intermetallic RuCuGa2 in Fm-3m by MS-B86bl → calculated band gap 0.00 eV
ordered AgGaS0.5Se1.5 in C2, +0.8% (001) biaxial strain by DD-r2SCANH → calculated band gap 1.77 eV
scandium germanide ScGe in Cmcm, [001], [100] shear strain component = +4.5% by HISS → calculated band gap 0.00 eV
In4N2PAs in P-42m by HISS → calculated band gap 0.00 eV
post-perovskite CaPtO3 by GW (G0W0 from r2SCAN) → calculated band gap 2.87 eV
barium indium tantalum oxide Ba2InTaO6 in Fm-3m by evGW0@r2SCAN → calculated band gap 6.34 eV
ilmenite-type ZnSnO3 in R-3, +3.6% uniaxial strain along [0001] by r2SCAN+rVV10 → calculated band gap 2.18 eV [experimental value: unstrained ZnSnO3 (R-3): band gap = 3.7 eV (powder, optical absorption)]
intermetallic ZnSn2 in Fm-3m by PBEsol → calculated band gap 0.00 eV
Mn3Co4Si in I4/mmm by HSE06 → calculated band gap 0.00 eV
Ga4NP2As in Pmm2 by HSE06 (remark: doubtful) → calculated band gap 0.20 eV
ordered Cd0.2Hg0.8Se0.6Te0.4 in Imm2, (001) biaxial strain, ε∥ = +1.6%, ε⊥ = 0 by PBEsol → calculated band gap 0.00 eV
ordered Cd0.6Zn0.4Se0.4Te0.6 in R3m, -0.75% (0001) biaxial strain by LDA (remark: doubtful: the gap is so narrow that the bands may be crossed or inverted) → calculated band gap 0.14 eV